{"formula": "MgCdZn2Te4", "sg": "Pm", "xc": "HSE06@PBE", "theoretical bandgap energy [eV]": 1.89}
{"formula": "Sc3BBi", "sg": "Pm-3m", "xc": "DFT-PBEsol", "V/N [A^3/atom]": 19.9}
{"formula": "magnesia (MgO)", "xc": "DFT-PBEsol", "B0 [GPa]": 161, "experimental value": "bulk modulus 159.9 GPa"}
{"formula": "CoIr3Ni2Si3", "sg": "P3m1", "xc": "DFT (LDA)", "electronic DOS in a window of about ±0.2 eV centered on the Fermi energy [states/eV per atom]": 0.896, "spin polarization P close to the Fermi level [%]": -5.51, "maximum site-projected spin moment [Bohr magnetons]": 0.421}
{"formula": "As2Sb2SeTe5", "sg": "Pm", "case": "-1% isotropic strain within the (001) plane", "xc": "PBE+D3(BJ)", "V/N [A^3/atom]": 28.2}
{"formula": "ZrCoGe2", "sg": "Pmc2_1", "xc": "PET-OMat-S (machine-learned potential)", "B0 [GPa]": 116}
{"formula": "MgHgSe2", "sg": "P3m1", "case": "-1.5% uniaxial strain along [1-100]", "xc": "vdW-DF-cx", "remark": "without LO-TO splitting", "highest phonon wavenumber at q = 0 (without LO–TO splitting) [cm⁻¹]": 271}
{"formula": "ReSTe", "sg": "P6_3mc", "xc": "DFT-PBEsol", "electronic DOS in a window of about ±0.2 eV centered on the Fermi energy [states/eV per atom]": 0.769}
{"formula": "BaSrFeBiO6", "sg": "F-43m", "case": "at 4 GPa", "xc": "DFT-HSE06", "remark": "not the ground state", "magnetization M [μB/atom]": 0.31}
{"formula": "Cd2AsCl", "sg": "R3m", "xc": "PBE+D3(BJ)", "formation energy per atom [eV per atom]": -0.34}
{"formula": "Al2PSb", "sg": "P3m1", "xc": "DFT-PBEsol", "remark": "doubtful: the gap is so narrow that the bands may be inverted", "mh* (harmonic average over directions) [m_e]": 0.264}
{"formula": "CdZnSnO4", "sg": "Pmma", "case": "+1.6% isotropic strain within the (001) plane", "xc": "r2SCAN+rVV10", "theoretical bandgap energy [eV]": 0.84}
{"formula": "Ga3As2Sb", "sg": "I-4m2", "xc": "DFT-r2SCAN", "stiffness matrix element C33 [GPa]": 104.2, "stiffness matrix element C44 [GPa]": 52.16, "VRH Poisson's ratio": 0.233, "empirically estimated Vickers hardness [GPa]": 6.348, "isotropic aggregate VP [km/s]": 4.734, "transverse acoustic velocity vT in polycrystalline form [km/s]": 2.794}
{"formula": "TlCu2TaS4", "sg": "Ama2", "case": "+1.2% isotropic strain within the (001) plane", "xc": "DFT-PBEsol", "theoretical bandgap energy [eV]": 1.69}
{"formula": "CuPTe2", "sg": "R-3m", "xc": "WC", "theoretical bandgap energy [eV]": 0.00}
{"formula": "AgTaS3", "sg": "R3c", "xc": "vdW-DF-cx", "lowest zone-centre optic mode frequency (negative when imaginary) [cm⁻¹]": 52.72}
{"formula": "AuScBr4", "sg": "C2/m", "xc": "DFT (LDA)", "mh* (harmonic average over directions) [m_e]": 0.964}
{"formula": "WRu", "sg": "P4/mmm", "xc": "DFT-PBEsol", "electronic DOS in a window of about ±0.2 eV centered on the Fermi energy [states/eV per atom]": 0.972, "average vF [10⁵ m/s]": 6.074}
{"formula": "SnZrO3", "sg": "R3m", "case": "+1% (0001) biaxial strain, out-of-plane dimension fixed", "xc": "DFT-r2SCAN", "static εr": 23.4}
{"formula": "Ba2SnTiO6", "sg": "P4/mmm", "case": "-1.5% biaxial strain in the (110) plane", "xc": "SevenNet-0 (machine-learned potential)", "V/N [A^3/atom]": 13.6}
{"formula": "ferroelectric orthorhombic zirconium oxide", "case": "+2% isotropic strain within the (001) plane", "xc": "PET-MAD-S 1.6 (machine-learned potential)", "V/N [A^3/atom]": 11.7, "experimental value": "unstrained ZrO2 (Pca21): volume 11.28 Å³/atom (diffraction)"}
{"formula": "γ-HAlO2", "sg": "Cmc2_1", "case": "-0.8% isotropic strain within the (010) plane", "xc": "PBE+D3(BJ)", "remark": "without LO-TO splitting", "highest phonon wavenumber at q = 0 (without LO–TO splitting) [cm⁻¹]": 3078, "experimental value": "unstrained HAlO2 (boehmite, orthorhombic, Cmc21): highest zone-centre phonon 3290 cm⁻¹ (powder, 300 K, FTIR)"}
{"formula": "RbPF6", "sg": "R-3", "xc": "DFT-r2SCAN", "formation energy per atom [eV per atom]": -3.03}
{"formula": "KMgNdHg", "sg": "F-43m", "xc": "PET-OMat-S (machine-learned potential)", "remark": "without LO-TO splitting", "highest phonon wavenumber at q = 0 (without LO–TO splitting) [cm⁻¹]": 172}